DFT results

BN [No. 187], (0001) plane strained biaxially by +1% by GW (G0W0@PBE) -> theoretical minimum direct energy gap 5.790 eV; vs measured: BN (hexagonal (layered), P63/mmc): smallest direct gap = 6.42 eV (film, 300 K, photocurrent excitation spectroscopy)
TiO₂ [No. 62], shear strain of +1.5% between the [100] and [010] directions by PBE -> theoretical minimum direct energy gap 3.148 eV; vs measured: unstrained TiO2 (anatase, I41/amd): smallest direct gap = 3.5 eV
Ge3Si3N8 [R3], -0.8% biaxial strain in the (0001) plane by HSE06@PBE -> theoretical minimum direct energy gap 4.952 eV
InGaAsP [Pmm2] by PBEsol -> theoretical minimum direct energy gap 0.260 eV
NbOCl₃ [No. 113], +3.6% strain along [100], no Poisson relaxation by HSE06@PBE -> theoretical minimum direct energy gap 4.624 eV
GeSi₇ [No. 215], (001) plane strained biaxially by -3.6% by HSE06 -> theoretical minimum direct energy gap 0.786 eV
HfZrSe₄ [No. 12], (100) plane strained biaxially by +0.5% by HSE06@PBE (remark: doubtful: the step to a band edge, which was taken from another method's bands, may not hold here) -> theoretical minimum direct energy gap 0.979 eV
AlB2N3 [Cmcm] by HSE06@PBE -> theoretical minimum direct energy gap 4.791 eV
Pb₃O₄ [No. 135] by PBE -> theoretical minimum direct energy gap 1.194 eV
BiIn₂GaSe₆ [No. 146], shear strain of +5.4% between the [11-20] and [0001] directions by GLLB-SC -> theoretical minimum direct energy gap 1.577 eV
InAlO₃ [No. 74], (010) plane strained biaxially by +2% by HSE06@PBE -> theoretical minimum direct energy gap 3.021 eV
Cd₃Be₃SSe₅ [No. 156], (0001) plane strained biaxially by -3% by PBEsol -> theoretical minimum direct energy gap 0.496 eV
GaP by PBE0 -> theoretical minimum direct energy gap 3.467 eV; vs measured: smallest direct gap = 2.74 eV (approximate)
SnHf₃O₈ [No. 71], with the lattice vectors of SnGe₃O₈ by HSE06@PBE -> theoretical minimum direct energy gap 5.656 eV
H [No. 139], -2.4% [001] uniaxial strain by GW (G0W0@LDA) -> theoretical minimum direct energy gap 15.20 eV; vs measured: unstrained H2 (P63/mmc): band gap = 14.5 eV (vacuum-ultraviolet absorption)
SnGe₃Si₂N₈ [No. 6], shear strain of +3% between the [001] and [010] directions by HSE06@PBE -> theoretical minimum direct energy gap 3.473 eV
Mg8S4Se3Te [P3m1], +2.25% biaxial strain in the (0001) plane, other dimensions held by HSE06@PBE -> theoretical minimum direct energy gap 2.015 eV
Cd₄SSe₂Te [No. 156], (0001) plane strained biaxially by -2% by HSE06 -> theoretical minimum direct energy gap 0.508 eV
Y₂Al₃BN₆ [No. 8], 4.5 GPa by HSEsol -> theoretical minimum direct energy gap 3.342 eV
NaMgP [No. 186] by PBE0 -> theoretical minimum direct energy gap 2.319 eV
Sc₄InAlN₆ [No. 12], +1% [001] uniaxial strain by PBE0 -> theoretical minimum direct energy gap 2.893 eV
HfTiO₄ [No. 14], shear strain of +4.5% between the [001] and [010] directions by PBE -> theoretical minimum direct energy gap 2.152 eV
TiGeC₂ [No. 186], (0001) plane strained biaxially by +0.8% by LDA -> theoretical minimum direct energy gap 1.220 eV
LiAg₃O₂ [No. 72], (001) plane strained biaxially by +2.25% by PBEsol -> theoretical minimum direct energy gap 0.730 eV